Simulation summary

## Cr4NbSn (space group F-43m)
r2SCAN results
average net Bader charge per Nb atom: 0.70 e
average net Bader charge per Cr atom: -0.13 e
average net Bader charge per Sn atom: -0.19 e

## RhZn2Zr3 (space group P4/mmm)
r2SCAN results
bulk resistivity times mean free path along the axis where the product is largest: 24.5 ×10⁻¹⁶ Ω m²

## LiZnVO4 (space group Imma)
r2SCAN results
enthalpy of formation: -2.31 eV per atom

## Ca2Ge4Ir3Ru (space group P-4m2)
r2SCAN results
unscreened Drude plasma energy: 4.24 eV
smallest principal Drude plasma energy ħω_p: 2.78 eV
lowest plasmon energy: 18.33 eV
plasmonic FOM (−Re ε/Im ε) at 633 nm: 0.12
absorptance averaged over the solar spectrum in the opaque limit: 41 %
visible light transmittance of a 10 nm film: 26 %

## NaCa2Al4(CO3)4(OH)8Cl (space group P4/nmm)
r2SCAN+rVV10 results
dNN(H–O): 0.97 Å
dNN(C–O): 1.27 Å
dNN(Al–O): 1.85 Å
dNN(H–Cl): 2.16 Å
dNN(Ca–O): 2.33 Å
dNN(Na–O): 2.40 Å

## Pd8Te (space group I4/mmm)
r2SCAN results
interband contribution to ε2 at 3 eV: 9.7
interband contribution to ε2 at 5 eV: 5.6

## CaO11P4 (space group Cmce)
r2SCAN results
electron effective mass m*: 0.60 m_0

## CoPdAs6 (space group C2/m)
r2SCAN results
Co 3d orbital occupancy per atom: 7.9
band center ε_3d − EF of occupied Co states: -2.53 eV
Pd 4d orbital occupancy per atom: 9.0
band center ε_4d − EF of occupied Pd states: -4.63 eV
As 4s orbital occupancy per atom: 1.7
band center ε_4s − EF of occupied As states: -11.62 eV

## MnNi3O12Y4 (space group P-1)
r2SCAN+U results
stiffness matrix element C24: -1.5 GPa
stiffness matrix element C25: -5.7 GPa
stiffness matrix element C26: 0.0 GPa
stiffness matrix element C34: -0.9 GPa
stiffness matrix element C35: 9.8 GPa
stiffness matrix element C36: 0.0 GPa

## magnesium germanide (Mg2Ge) (space group P4/nmm)
HSE06 results
calculated band gap: 0.00 eV
measured: Mg2Ge (Fm-3m): band gap = 0.53 eV (300 K, indirect)

## Ga2LaMgRh2 (space group P-3m1)
r2SCAN results
magnitude of e²qQ/h at the Ga site: 14.3 MHz
position of the highest-frequency peak in the gallium NQR spectrum: 7.13 MHz

## Ce2CuMnS5 (space group Cmc21)
HSE06 results
calculated band gap: 0.00 eV

## B2Co5FeSc2 (space group P4/mbm)
r2SCAN results
atomic volume: 11.1 Å³/atom

## Br7Cs3Mn2 (space group I4/mmm)
r2SCAN+U+rVV10 results
hull distance: 14 meV per atom
D_calc: 4.34 g/cc

## CrF9Mn2Tl3 (space group C2/m)
r2SCAN+U results
energy separation to the next valence band of the same spin: 1.00 eV

## AuCu2Pt5Y2 (space group P4/mbm)
r2SCAN results
unscreened Drude plasma energy: 3.28 eV
smallest principal Drude plasma energy ħω_p: 3.07 eV
lowest plasmon energy: 12.86 eV
plasmonic FOM (−Re ε/Im ε) at 633 nm: 0.12
absorptance averaged over the solar spectrum in the opaque limit: 39 %
visible light transmittance of a 10 nm film: 20 %

## americium phosphide (AmP) (space group Fm-3m)
r2SCAN results
atomic volume: 24.1 Å³/atom
measured: volume = 23.29 Å³/atom (diffraction)

## Co2Mg3Mn (space group Fd-3m)
r2SCAN results
remark: metallic, and in good metals electrons carry most of the heat
Pugh's ratio B/G: 1.28
longitudinal sound velocity: 5.27 km/s
transverse sound velocity: 3.26 km/s
average elastic wave velocity vm: 3.59 km/s
TD: 425 K
minimum lattice thermal conductivity: 1.0 W/m-K

## Ba6Ca2Sr (space group P-6m2)
r2SCAN results
closest Ba–Ba contact distance: 4.00 Å
dNN(Ba–Ca): 4.22 Å
closest Sr–Sr contact distance: 4.40 Å

## S4SiSn2 (space group P2_1/c)
r2SCAN+rVV10 results
mean Bader basin volume V_Bader of Sn: 24.4 Å^3
mean Bader basin volume V_Bader of Si: 5.6 Å^3
mean Bader basin volume V_Bader of S: 29.1 Å^3

## PdTlYb (space group P-62m)
r2SCAN results
atomic volume: 22.4 Å³/atom
measured: volume = 22.35 Å³/atom (diffraction)

## B2Ir3Tm (space group P6/mmm)
r2SCAN results
remark: 4f levels left out
calculated band gap: 0.00 eV

## AgF6Nb (space group P-31c)
r2SCAN results
average net Bader charge per Ag atom: 0.88 e
average net Bader charge per Nb atom: 3.15 e
average net Bader charge per F atom: -0.67 e

## AgF8Li2Ru (space group Cmmm)
r2SCAN results
average net Bader charge per Li atom: 0.93 e
average net Bader charge per Ag atom: 1.16 e
average net Bader charge per Ru atom: 2.31 e
average net Bader charge per F atom: -0.67 e